First-principles data

BaSF (space group C2/m, #12) by DD-RSH-CAM → calculated E_g (DD-RSH-CAM) 4.91 eV [experiment: band gap 2.7 eV (optical reflectance)]
β-magnesium silicide by DD-RSH-CAM → calculated E_g (DD-RSH-CAM) 0.54 eV [experiment: band gap 0.77 eV (extrapolated to 0 K)]
Zn2SeS (space group P-4m2, #115) by DD-RSH-CAM → calculated E_g (DD-RSH-CAM) 3.38 eV